DFT results

r2SCAN+D4 predicts that the (100) surface of SrCdSi3 (I4mm) (4.6 Å film) (remark: doubtful: it includes the strain energy of another functional's geometry) has a surface energy of 0.6 J/m².

PBE gives β-Nb$_2$N (#162) a lattice constant a of 5.312 Å and a lattice constant c of 4.998 Å. Experiment gives it a = 5.267, c = 4.988 Å (β).

rev-vdW-DF2 gives the (10$\bar{1}$0) face of hexagonal close-packed Tc (7.1 Å thick layer) a density of states within about 0.2 eV of the Fermi level of 1.069 states/eV per atom.

MACE-MPA-0+D3(BJ) (machine-learned potential) gives NbOBrI (#5) a volume of 26 Å³ per atom.

PBE+D3(BJ) predicts that S-site As (As$_{S}$) (site 4 of 4) in MoW$_2$TaS$_8$ (#187) (1 in every 24 substituted) has a density of states within about 0.4 eV of the Fermi level of 0.207 states/eV per atom.

PBE gives SnCs$_4$S$_4$ (#215) a lattice constant a of 7.124 Å.

PBE gives Ru$_2$LuSi$_2$ (#139) a lattice constant a of 4.158 Å and a lattice constant c of 9.473 Å. Measurements on it find a = 4.136, c = 9.417 Å (diffraction).

PBE+D3(BJ) predicts that an ultrathin sheet of AlPd$_4$RuI$_2$ (#139) (1 layer thick) has a mean distance to the nearest neighbour of 2.711 Å, a height between the outermost atoms of 7.739 Å and a lattice constant a of 3.894 Å.

PBE+rVV10L gives the (0 0 1) face of TaLuO$_4$ (#13) (5.2 Å thick layer) (remark: doubtful: it includes the strain energy of another functional's geometry) a surface energy of 1.4 J/m².

PBEsol gives NbTaY$_2$O$_8$ (#5) (remark: doubtful: it includes the strain energy of another functional's geometry) an energy of formation of -3.3 eV per atom.

PBEsol predicts that Ge-site As (As$_{Ge}$) (next to 1 Ge and 3 Si) in Ge$_3$Si (#186) (biaxial ε$_∥$ = -1.6% on (0001), doping level 1/24) (remark: doubtful) has a net spin moment of the cell of 0.351 μB and a largest spin moment on one atom of 0.013 μB.

HSE06 gives a neutral Sn monovacancy (V$_{Sn}$) in SnMgN$_2$ (#160) (64-atom simulation cell) a theoretical widest gap near the Fermi level of 0.357 eV, a theoretical gap between filled and empty levels of 0.347 eV, a net spin moment of the cell of 2 μB and a largest spin moment on one atom of 1.059 μB. As measured, undoped SnMgN2 (alloy, Fm-3m) has a band gap of 2.3 eV.

MACE-MPA-0 (machine-learned potential) predicts that MoWB$_2$ (#119) (remark: without LO-TO splitting) has a top optical phonon of 604 cm⁻¹.

PW91 gives In (#139) a density of states within about 0.2 eV of the Fermi level of 0.459 states/eV per atom and a mean Fermi velocity of 14.27 10⁵ m/s.

PBEsol predicts that the (1 0 0) face of Mo$_2$CSi (#31) (4.5 Å thick layer) has a density of states within about 0.2 eV of the Fermi level of 0.677 states/eV per atom.

LDA gives Fe-site Mo (Mo$_{Fe}$) in FeAl$_3$Co$_4$ (#229) (1 in every 4 substituted) a density of states within about 0.4 eV of the Fermi level of 0.653 states/eV per atom, a spin polarisation near the Fermi level of 2.55 %, a net spin moment of the cell of 17.88 μB and a largest spin moment on one atom of 2.659 μB.